Simulation summary

* TiMo in #65, +1% biaxial strain in the (001) plane: PET-OMat-S (machine-learned potential) energy relative to the unstrained cell 2.024 meV/atom, mean in-plane stress, positive in tension 2.048 GPa
* LiMnAsO₄ in #82, +1.6% uniaxial strain along [001]: GGA-PBE net magnetic moment 0.7 μB/atom
* antiperovskite Ca₃SnO in #221: GGA-PBEsol (remark: without LO-TO splitting) highest zone-center phonon frequency 297 cm-1
* Ta₂AgAl in #47: GGA-PBEsol density of states within about 0.2 eV of the Fermi level 0.627 states/eV per atom
* TaWSe₄ in #187: rev-vdW-DF2 density of states within about 0.2 eV of the Fermi level 0.438 states/eV per atom
* Bi4O4Cl3Br in Amm2, -1.5% biaxial strain in the (001) plane: PBE+D3(BJ) lattice constant a 3.855 Å, lattice constant b 7.709 Å, lattice constant c 15.43 Å, density 7.867 g/cm³, mean distance to the nearest neighbour 2.565 Å, shortest distance from Cl to its first shell of neighbours 3.026 Å
* WMoSe₃Te in #156: rev-vdW-DF2 formation energy -0.5 eV/atom
* vacancy-ordered double perovskite Cs₂GeCl₆: SevenNet-l3i5 (machine-learned potential) volume 33 Å³/atom; vs experiment: volume 29.56 Å³/atom (diffraction)
* Cu₂BC₂ in #139: GGA-PBE density 5.446 g/cm³, mean distance to the nearest neighbour 1.707 Å, lattice constant a 2.872 Å, lattice constant c 11.97 Å, mean distance from the Cu site to its 5 nearest neighbours 2.189 Å
* WSSe in #164, +2% biaxial strain in the (0001) plane: r²SCAN (remark: doubtful: the gap is so narrow that the bands may be inverted) mean electron effective mass 0.48 m_e
* simple cubic Ge in Pm-3m: r²SCAN density of states within about 0.4 eV of the Fermi level 0.444 states/eV per atom
* AgGa₂ in #123: DFT-LDA calculated band gap 0.0 eV